{"formula": "Cd5TeSe4", "sg": "No. 44", "xc": "r²SCAN+rVV10", "B0 [GPa]": 51}
{"formula": "scheelite-type HoVO4", "xc": "r2SCAN", "B0 [GPa]": 164, "experiment": "bulk modulus 160 GPa (powder, high-pressure XRD in argon)"}
{"formula": "SnS3", "sg": "P21/m", "xc": "r²SCAN+rVV10", "B0 [GPa]": 17}
{"formula": "CmSI", "sg": "R-3m", "xc": "r²SCAN+rVV10", "B0 [GPa]": 26}
{"formula": "Cs2HgP", "sg": "R-3m", "xc": "r²SCAN+rVV10", "B0 [GPa]": 17}
{"formula": "TaRe2C", "sg": "No. 139", "xc": "r2SCAN", "B0 [GPa]": 350}
{"formula": "MnCoGa2", "sg": "No. 123", "xc": "r2SCAN", "B0 [GPa]": 117}
{"formula": "Cr2VO5", "sg": "No. 9", "xc": "r²SCAN+U", "B0 [GPa]": 212}
{"formula": "Pd5Se8", "sg": "No. 216", "xc": "r2SCAN", "B0 [GPa]": 62}
{"formula": "Fe3VO7", "sg": "No. 146", "xc": "r²SCAN+U", "B0 [GPa]": 74}
{"formula": "MnAuGe", "sg": "Cmcm", "xc": "r2SCAN", "B0 [GPa]": 92}
{"formula": "TiMo4Co3", "sg": "No. 166", "xc": "r2SCAN", "B0 [GPa]": 222}
{"formula": "NbCo2Pt", "sg": "No. 139", "xc": "r2SCAN", "B0 [GPa]": 212}
{"formula": "Y2Mn3Ru3Al2B2", "sg": "No. 8", "xc": "r2SCAN", "B0 [GPa]": 117}
{"formula": "AgCuF3", "sg": "No. 2", "xc": "r²SCAN+U", "B0 [GPa]": 79}
{"formula": "Fr2Te", "sg": "No. 225", "xc": "r2SCAN", "B0 [GPa]": 11}